Compound  Space group  System  Theory  Remark  Bulk modulus B0 [GPa]  measured
S3 Sb2  P2_1/m  -  r²SCAN  -  19  S3 Sb2 (Pnma): bulk modulus = 26.9 GPa (pressure-volume equation of state)
B2 Fe2 Mn1  P4/mbm  -  SevenNet-0 (machine-learned potential)  doubtful: it relaxed to a cell whose proportions differ from the given one's by over 8%  241  -
C2 Sn1 V4 Zn1  P-6m2  -  PET-OMat-S (machine-learned potential)  -  144  -
Co1 Ge1 V1  P6_3mc  -  PBEsol  -  181  -
Al1 Co3 Mn5 Nb3  P3m1  -  PBEsol  -  256  -
Pd4NiAuSn2  Pmmm  -  SevenNet-0 (machine-learned potential)  -  140  -
Co8 Ru1  I4/mmm  -  MACE-MPA-0 (machine-learned potential)  -  202  -
Cu1 Hg1 Li1 S4 Si1  I-4  -  PET-OMat-S+D3(BJ) (machine-learned potential)  -  62  -
Au6 Bi1 Ni1  P4/mmm  lattice parameters set to Pd6NiBi values  HSE06  -  259  -
La1 Ni1 Sn1  P-62m  -  MACE-MPA-0 (machine-learned potential)  -  72  -
Ba1 Co2 Sn2  I4/mmm  -  PET-OMat-S (machine-learned potential)  -  53  -
Al4 Au1 Cu1 Sc6  I4/mmm  -  r²SCAN  -  88  -